Simulation summary

r2SCAN gives the titanium indium antimonide Ti₆InSb (No. 38) a shear modulus μ of 49 GPa and a modulus of elasticity of 128 GPa.
r2SCAN gives Pd₃In₇ intermetallic (No. 229) a shear modulus μ of 43 GPa and a modulus of elasticity of 111 GPa.
r2SCAN gives β-BBO (BaB₂O₄) a shear modulus μ of 12 GPa and a modulus of elasticity of 33 GPa. Experimentally, BaB2O4 (R3c) has a shear modulus of 11 GPa (β) and a Young's modulus of 30 GPa (β).
r2SCAN predicts that GaMg₂SbO₆ (No. 146) has a shear modulus μ of 92 GPa and a modulus of elasticity of 234 GPa.
r2SCAN predicts that AgZn2GaSe4 (I-4) has a shear modulus μ of 24 GPa and a modulus of elasticity of 63 GPa.
r2SCAN gives zircon-type VLaO₄ a shear modulus μ of 35 GPa and a modulus of elasticity of 95 GPa.
r2SCAN predicts that MAB phase AlMn₂B₂ (No. 65) has a shear modulus μ of 140 GPa and a modulus of elasticity of 314 GPa. When it is measured, the shear modulus is 102 GPa (with 9 to 12 vol% of impurity phases, at 300 K, by resonant ultrasound spectroscopy, on a polycrystal) and the Young's modulus is 243 GPa (with 9 to 12 vol% of impurity phases, at 300 K, by resonant ultrasound spectroscopy, on a polycrystal).
r²SCAN+rVV10 predicts that In₂BaTe₂S₂ (No. 66) has a shear modulus μ of 16 GPa and a modulus of elasticity of 40 GPa.
r2SCAN gives ordered MgGeAs₁.₅P₀.₅ (No. 5) a shear modulus μ of 31 GPa and a modulus of elasticity of 79 GPa.
r2SCAN predicts that Al₁₁O₁₅N (No. 1) has a shear modulus μ of 128 GPa and a modulus of elasticity of 322 GPa.
r2SCAN gives YNiAl₅ intermetallic (No. 123) a shear modulus μ of 73 GPa and a modulus of elasticity of 175 GPa.
r2SCAN predicts that IrIn₂ intermetallic (No. 225) has a shear modulus μ of 36 GPa and a modulus of elasticity of 98 GPa.
r2SCAN predicts that Ca2NH (R-3m) has a shear modulus μ of 41 GPa and a modulus of elasticity of 99 GPa.
PBEsol gives Cr5B2P (I4/mcm) a shear modulus μ of 159.8 GPa and a modulus of elasticity of 405 GPa.
r2SCAN gives CaGeTe₂ (No. 6) a shear modulus μ of 18 GPa and a modulus of elasticity of 46 GPa.
r2SCAN predicts that the barium zirconium niobium oxide Ba₃ZrNb₂O₉ (No. 164) has a shear modulus μ of 95 GPa.